Computed values

alpha-PbO2-type SnO₂(001), d_slab = 5.3 Å by PBE -> γ_surf 1.2 J m⁻²
ordered Ta₀.₅Nb₀.₅C (R-3m), neutral Ta vacancy, calculated in a cell of 28 atoms by SCAN -> DOS within ~0.4 eV of EF 0.271 states/eV per atom
MgCu3S2Se2 (P3m1) by r2SCAN+SOC -> DOS within ~0.4 eV of EF 0.600 states/eV per atom
TaGe₂ (P6₂22) by PET-OMat-S (machine-learned potential) -> atomic volume 16 Å³ per atom; vs measured: volume 15.79 Å³/atom (diffraction)
sphalerite-type CdTe(110), d_slab = 4.7 Å by PBE -> electron affinity (EA) 3.5 eV; vs measured: CdTe (F-43m): electron affinity 4.28 eV (p-type)
WS₂, two-dimensional (2D) nanosheet, in-plane strain εxx = εyy = +1.2% by r²SCAN -> ionisation energy 5.9 eV
GeSe₂(010) (Fdd2), d_slab = 21.6 Å by LDA -> electron affinity (EA) 4.5 eV
Rb2N2O3SeS2 (Pm) by PBEsol -> electron effective mass 1.19 mₑ
ordered Ge₀.₅Si₀.₅O₂ (Cmmm), B-for-Si substitution, 1 out of 8 by r²SCAN -> unit cell dimension a 6.069 Å, b lattice parameter 6.139 Å, lattice parameter c 2.768 Å, doped-site bond distance d_avg, averaged over the 6 nearest neighbours 1.965 Å, change in average atomic volume 0.781 %
In5P2As2Sb (I-4m2) by PBEsol (remark: without LO-TO splitting) -> ω_max(Γ) 302 cm-1
CuAu-ordered GaAs₀.₅P₀.₅ by PBE -> atomic volume 22 Å³ per atom
CoIr₅Mg₂B₂ (P4/mbm) by PBEsol -> calculated energy gap 0.0 eV